Computed values

| formula | space group | system | theory | remark | result | measured |
|---|---|---|---|---|---|---|
| PtNi | R-3m | (10-10) surface, 3.9 Å thick film | PBE | - | WF 5.2 eV | - |
| ZnMg5O6 | P-6m2 | neutral missing O atom (VO) (site 4 of 4), 36-atom supercell | revTPSS | - | theoretical width of the largest electronic gap close to EF 2.283 eV; theoretical electronic gap between occupied and empty levels 2.283 eV | - |
| Sc3Ga5BAl3N12 | P31m | - | PBEsol | - | average volume per atom 11 Å3/atom | - |
| MoTaS2Se2 | P3m1 | neutral S antisite on the Se site (SSe) (next to 3 Ta), supercell size: 24 atoms, reference: pure elements | PET-MAD-S 1.6 (machine-learned potential) | doubtful: it includes the strain energy of another functional's geometry | ΔEf -0.6 eV | - |
| HfTiS4 | P2/m | sheet, 1 layer | PBE+D3(BJ) | - | mean distance to the closest neighbouring atom 2.455 Å; geometric thickness (center to center of the outermost atoms) 2.919 Å; a-axis length 3.501 Å; lattice constant b 6.059 Å | - |
| H2NiO2 | P-3m1 | neutral missing Ni atom (VNi), 45-atom simulation cell, +0.75% equibiaxial strain parallel to (0001) | r2SCAN+rVV10 | - | net μ_spin per cell 14 Bohr magnetons; maximum site-projected spin moment 1.658 Bohr magnetons | - |
| CoCu3 | Cmcm | (001) surface, 3.5 Å film | PBEsol | - | mean distance to the closest neighbouring atom 2.369 Å; z_max − z_min of the slab's atomic positions 1.735 Å; shortest interatomic distance d_min 2.170 Å | - |
| CaGe2 | P-3m1 | (11-20) surface, 14.2 Å thick film | PBE | - | surface energy per unit area 0.6 J/m² | - |
| V2FePd | P4/mmm | (110) surface, 3.8 Å film | PBE | doubtful | surface energy per unit area 2.2 J/m² | - |
| Sn3SiS8 | - | neutral Si-on-Sn antisite (site 1 of 2) in a sheet, 24-atom cell | rev-vdW-DF2 | - | electron affinity (EA) 5.8 eV | - |
| alpha-Si3N4 | - | S atom occupying a N lattice site (SN) (site 2 of 4), 1-in-16 replacement | TPSS | - | theoretical width of the largest electronic gap close to EF 3.336 eV; theoretical electronic gap between occupied and empty levels 0.000 eV | undoped Si3N4 (P31c): optical gap = 5.6 eV (powder, diffuse reflectance edge) |
| In2GeSiO7 | Cm | neutral H interstitial, 33-atom cell, from the pure elements | rSCAN | doubtful: it includes the strain energy of another functional's geometry | ΔEf 0.8 eV | - |
| CdSb | Pbca | (001) surface, 13.1 Å thick film | PBE | - | mean distance to the closest neighbouring atom 2.828 Å; z_max − z_min of the slab's atomic positions 10.89 Å; shortest interatomic distance d_min 2.793 Å | - |
| α-GeSe | - | two-dimensional (2D) nanosheet, 2 layers thick | HSE03 | - | valence band maximum below the vacuum level 4.8 eV | GeSe (orthorhombic (GeS-type, Pnma)): ionisation energy = 5.47 eV (photoemission) |
| Sr3As4 | Fdd2 | - | r2SCAN | - | average volume per atom 29 Å3/atom | volume = 28.30 Å³/atom (diffraction) |
| 1T-NiTe2 | P-3m1 | Mn substituting for Ni, 1 in 9 | PBEsol | - | electronic density of states near the Fermi level (within about 0.4 eV) 0.553 states/eV per atom; spin polarization near the Fermi level -5.64 %; net μ_spin per cell 2.878 Bohr magnetons; maximum site-projected spin moment 2.793 Bohr magnetons | - |